PBEsol predicts that C12H12Cl4N2Ni in P-1 (on the lattice of C12H12Cl4N2Pd) (remark: doubtful) has a harmonic average of the effective mass of holes over crystal directions of 4.009 m0.

r2SCAN gives Cu4Ca4TeSSe4 in #2 a harmonic average of the effective mass of holes over crystal directions of 0.412 m0.

LDA predicts that PAt3 in #148 has a harmonic average of the effective mass of holes over crystal directions of 0.645 m0.

PBEsol gives ZrBi2CaO6 in #146 (remark: doubtful) a harmonic average of the effective mass of holes over crystal directions of 2.791 m0.

LDA gives Cd3STe2 in #44 ((001)-plane biaxial strain: -3%, cell clamped out of plane) a harmonic average of the effective mass of holes over crystal directions of 0.150 m0, an E_strained − E_unstrained of 20.53 meV/atom and a direction-averaged in-plane stress σ_ip (positive for tension) of -3.860 GPa.

LDA predicts that PbIn2Cl2Br2 in #12 ((001) biaxial strain, ε = +2.4%) has a harmonic average of the effective mass of holes over crystal directions of 0.723 m0.

PBEsol predicts that Ca2YSbO6 in Fm-3m (remark: doubtful) has a harmonic average of the effective mass of holes over crystal directions of 1.305 m0.

LDA predicts that 4H-SiC (strained +1.2% in shear between [1-100] and [0001]) has a harmonic average of the effective mass of holes over crystal directions of 0.728 m0. In the lab, unstrained SiC (4H, P63mc) shows a hole mass of 1 m_e (300 K).

PBEsol+D3 gives MgCd4Se2Te3 in R3m a harmonic average of the effective mass of holes over crystal directions of 0.206 m0.

HLE17 gives As2S2Se in R3m (-0.5% biaxial strain in the (0001) plane) (remark: doubtful) a harmonic average of the effective mass of holes over crystal directions of 0.599 m0.

mBJ predicts that scheelite SrWO4 in I41/a has a harmonic average of the effective mass of holes over crystal directions of 3.193 m0.

r2SCAN predicts that Sc2Sr2O5 in #123 (fixed Sr2Lu2O5 cell) (remark: doubtful) has a harmonic average of the effective mass of holes over crystal directions of 1.259 m0.

BLYP+D3(BJ) gives C6H6BFO2 in P21/c (+2% biaxial strain in the (010) plane) (remark: doubtful) a harmonic average of the effective mass of holes over crystal directions of 4.463 m0.

r2SCAN+rVV10 gives C10H14O4Pt in #2 ((001) biaxial strain, ε = -0.8%) (remark: doubtful) a harmonic average of the effective mass of holes over crystal directions of 2.008 m0.

r2SCAN gives Zn2BaO3 in #71 a harmonic average of the effective mass of holes over crystal directions of 0.940 m0.

r2SCAN gives Cd3MgSeTe3 in #156 a harmonic average of the effective mass of holes over crystal directions of 0.314 m0, a VRH shear modulus G of 13.72 GPa, a Young's modulus E in the Hill approximation of 37.10 GPa, a C11 of 61.16 GPa and a C12 of 34.57 GPa.

LDA gives Cs2GeCl5Br in #107 (remark: doubtful) a harmonic average of the effective mass of holes over crystal directions of 1.440 m0.

rev-vdW-DF2 predicts that orthorhombic GeS in Pnma (+5.4% shear strain between [010] and [001]) has a harmonic average of the effective mass of holes over crystal directions of 0.397 m0, a median photon energy of the optical transitions of 3.642 eV, an E_strained − E_unstrained of 8.382 meV/atom and a shear component of the stress tensor of 2.368 GPa. Measurements on unstrained GeS (orthorhombic layered, Pnma) find a hole mass of 1.59 m_e (along b, 77 K, ARPES).

mBEEF predicts that SrGe2I6 in C2/m (+2% biaxial strain in the (001) plane, other dimensions held) (remark: doubtful) has a harmonic average of the effective mass of holes over crystal directions of 1.046 m0.

vdW-DF2 gives Ca3BaO4 in #65 a harmonic average of the effective mass of holes over crystal directions of 0.979 m0.

rev-vdW-DF2 predicts that Sn2ZrS4Se2 in #12 (remark: doubtful: the gap is so narrow that the bands may be inverted) has a harmonic average of the effective mass of holes over crystal directions of 0.569 m0.

rev-vdW-DF2 gives PtSnHfS6 in #156 a harmonic average of the effective mass of holes over crystal directions of 1.216 m0.

r2SCAN gives KIBr in Cm (remark: doubtful) a harmonic average of the effective mass of holes over crystal directions of 0.422 m0.

rVV10 predicts that GeH2Cl2 in #12 (remark: doubtful) has a harmonic average of the effective mass of holes over crystal directions of 3.961 m0.